Calculated properties

r²SCAN+rVV10 predicts that the 121Sb Mössbauer resonance in terbium zirconium antimonide (TbZrSb) in I4/mmm, #139 has a Sb isomer shift relative to InSb of 2.08 mm/s, a Sb Mössbauer quadrupole coupling constant e²qQ of -0.96 mm/s, a Vzz(Sb) of 2.19 ×10²¹ V/m² and a η of the EFG at Sb of 0.00.

r2SCAN gives double perovskite barium yttrium tantalate in Fm-3m, #225 a slope of Eg versus pressure of 14.8 meV/GPa, a calculated slope of Eg versus the natural logarithm of volume of -2.24 eV, a calculated direct band gap deformation potential ∂Eg,dir/∂ln V of -2.24 eV and a bulk modulus (K) of 151 GPa. Experiment gives it a bulk modulus of 157 GPa (powder, synchrotron X-ray diffraction in a diamond anvil cell).

r2SCAN predicts that SrAg3F6 in Cmmm has a ΔHf of -2.09 eV/atom.

HSE06 predicts that thallium holmium iodide (Tl3HoI6) in C2, #5 (remark: 4f levels left out) has a calculated bandgap energy of 3.26 eV.

r²SCAN+rVV10 gives GeTaTe4 in Cmc21, #36 a ⟨q_Bader⟩(Ge) of 0.22 e, a ⟨q_Bader⟩(Ta) of 1.38 e and a ⟨q_Bader⟩(Te) of -0.40 e.

r2SCAN gives ordered Mg0.5Cd0.5S in C2/m, #12 an effective mass of electrons of 0.32 m0.

r2SCAN gives Sr2Zn7Si in P-4m2 an interband ε2 at 3 eV of 11 and an interband ε2 at 5 eV of 4.9.

r2SCAN predicts that intermetallic Y2ZnGa in Fm-3m, #225 has a cell volume per atom of 22.6 A^3/atom.